Simulation summary

HSEsol run on Ba2Cd2As3 [C2/m] finished: average volume per atom = 28 Å^3/atom [measured: volume = 28.50 Å³/atom (170 K, diffraction)]